DFT results

## wurtzite InP in P63mc, -4.5% biaxial strain in the (10-10) plane
DFT-r2SCAN results
volume: 24.3 Å³ per atom
measured: unstrained InP (F-43m): volume = 25.41 Å³/atom (diffraction)

## B1 ZnO, -0.75% uniaxial strain along [001]
DFT-PBEsol results
volume: 9.7 Å³ per atom
measured: unstrained ZnO (P63mc): volume = 11.90 Å³/atom (293 K, diffraction)

## CuGe2P3 in Imm2
DFT-PBEsol results
energy of formation: -0.10 eV per atom

## BaAlGaPo4 in I222
MS0 results
remark: doubtful: it includes the strain energy of another functional's geometry
energy of mixing from BaAl2Po4 and BaGa2Po4 in the I422 structure: 0.966 meV/atom